DFT results

With PBE, we obtain for a (11-20)-oriented surface of WC-type molybdenum phosphide (slab thickness = 11.2 Å) a work function of 4.69 eV. Calculations on a (11-20)-oriented surface of zinc silicon nitride in R3m (slab thickness = 7.7 Å) with PBE yield an electron affinity of 4.33 eV. With PBEsol, we obtain for galena (lead sulfide) a calculated widest gap near the Fermi level of 0.391 eV and a calculated gap between filled and empty levels of 0.391 eV. Measurements on it find a band gap of 0.4 eV (298 K). With PBE, we obtain for indium incorporated on the tin sublattice (In_Sn) (3-fold site) in Sn₂CGe in R3m (1/14 substitution) a density of states within about 0.4 eV of the Fermi level of 0.159 states/eV per atom. With PBE, we obtain for boron incorporated on the silicon sublattice (B_Si) (site 4 of 7) in Sn₂GeSi₇ in Cm (doped with 7.14% boron) a lattice constant a of 20.67 Å, a lattice constant b of 3.984 Å, a lattice constant c of 5.639 Å, a mean distance from the doped site to its 4 nearest neighbours of 2.179 Å and a change in volume per atom of -4.425 %. Calculations on a (1 0 0)-oriented surface of MoWC in I-4m2 (slab thickness = 8.6 Å) with PET-MAD-S 1.6 (machine-learned potential) yield a surface energy of 2.37 J/m². With PBE, we obtain for a (11-20)-oriented surface of HfTi₃CN₃ in R3m (slab thickness = 6.2 Å) a mean distance to the nearest neighbour of 2.024 Å, a distance between the film's outermost nuclei of 4.769 Å and a shortest distance between two atoms of 1.972 Å. With HSE06@PBE, we obtain for In₃Al₅O₁₂ in P1 a calculated band gap of 4.27 eV. Calculations on a (11-20)-oriented surface of WZrC₂ in P-6m2 (slab thickness = 6.1 Å) with AM05 yield a work function of 2.98 eV. Calculations on a (0 0 1)-oriented surface of ReMo₂ in Fmmm (slab thickness = 19.9 Å) with PBEsol yield a surface energy of 3.23 J/m². Calculations on lanthanum tantalate in C2/c with PBEsol yield a shortest distance between two atoms of 1.869 Å. Calculations on a (11-20)-oriented surface of FeNi in P-6m2 (slab thickness = 8.6 Å) with PBEsol yield a mean distance to the nearest neighbour of 2.419 Å, a distance between the film's outermost nuclei of 7.375 Å and a shortest distance between two atoms of 2.402 Å. With PBE, we obtain for neutral interstitial copper (Cuᵢ) in rhombohedral aluminum carbide (supercell of 28 atoms) a largest shift of a host atom of 0.233 Å. With MACE-MPA-0 (machine-learned potential), we obtain for a (1 0 1)-oriented surface of NiRuSi₄ in P4/mmm (slab thickness = 12.7 Å) a surface energy of 1.05 J/m². With LAK, we obtain for a (1 1 0)-oriented surface of indium arsenide (slab thickness = 17.2 Å) an ionization energy of 5.17 eV. Measurements on the (110) surface of InAs (F-43m) find an ionisation energy of 5.42 eV ((110) face). With HSEsol, we obtain for the (001) surface of α-cristobalite SiO2 in P41212 (5.2 Å film) a calculated band gap of 5.12 eV. In the lab, bulk SiO2 (amorphous) shows a band gap of 8.8 eV (photoconductivity threshold taken as the gap). Calculations on the (001) surface of Mg2Ag5 in C2/m (13.2 Å film) with PBE yield a mean distance to the nearest neighbour of 2.867 Å, a distance between the film's outermost nuclei of 11.92 Å and a shortest distance between two atoms of 2.827 Å. Calculations on NbTaLi₂O₆ in R3 with PBEsol yield a formation energy of -2.73 eV per atom. Calculations on TiWO₄ in Imm2 with r2SCAN yield a density of states within about 0.2 eV of the Fermi level of 0.182 states/eV per atom, a spin polarisation near the Fermi level of 62.25 % and a largest spin moment on one atom of 1.082 μB. With HSEsol, we obtain for a (0 1 0)-oriented surface of Ge₅SSe₂Te₂ in Cm (slab thickness = 8.0 Å) a calculated smallest direct gap of 1.203 eV. Calculations on TaTiP2 in P4/mmm with PBE yield a density of states within about 0.4 eV of the Fermi level of 0.605 states/eV per atom. With AM05, we obtain for MoW₂Si₆ in C222 (remark: doubtful: it includes the strain energy of another functional's geometry) a formation energy of -0.49 eV per atom. Calculations on a (11-20)-oriented surface of indium nitride (slab thickness = 7.1 Å) with PBE (remark: doubtful: it includes the strain energy of another functional's geometry) yield a surface energy of 1.29 J/m². Calculations on GaLiCs₂H₆ in P-3m1 with PET-MAD-S 1.6 (machine-learned potential) yield an elastic constant C44 of 8.37 GPa, a highest zone-centre vibration of the computed cell of 1466 cm⁻¹, a Poisson's ratio (Hill average) of 0.231, a longitudinal speed of sound in a polycrystal of 3.084 km/s, a transverse speed of sound in a polycrystal of 1.825 km/s and an elastic Debye temperature of 237.3 K. With PBEsol, we obtain for a (10-10)-oriented surface of 2H-NbLiS₂ (slab thickness = 8.7 Å) a mean distance to the nearest neighbour of 2.450 Å, a distance between the film's outermost nuclei of 7.723 Å and a shortest distance between two atoms of 2.411 Å. Calculations on FeTa in Pm-3m with PBE yield a density of 13.67 g/cm³, a mean distance to the nearest neighbour of 2.654 Å, a mean distance from Ta to its 8 nearest neighbours of 2.654 Å and a mean distance from Fe to its 8 nearest neighbours of 2.654 Å. Calculations on TiWN₂ in P-3m1 with PBE yield a formation energy of -0.90 eV per atom. With MACE-MPA-0 (machine-learned potential), we obtain for Zr₄Si₅Ge₃ in Cm a volume of 17.2 Å³ per atom. With PET-OMat-S (machine-learned potential), we obtain for a (1 0 0)-oriented surface of yttrium nickel borocarbide in I4/mmm (slab thickness = 7.0 Å) a surface energy of 2.04 J/m². With PBEsol, we obtain for a (11-20)-oriented surface of Cu₂AsBr in P3m1 (slab thickness = 7.1 Å) an ionization energy of 4.49 eV. With PBE+D3(BJ), we obtain for 4H-silicon carbide a calculated band gap of 2.22 eV. When it is measured, the band gap is 3.27 eV (4-layer polytype, optical). With r2SCAN, we obtain for a (1 0 0)-oriented surface of B₃NP₂ in Imm2 (slab thickness = 9.0 Å) an electron affinity of 4.47 eV.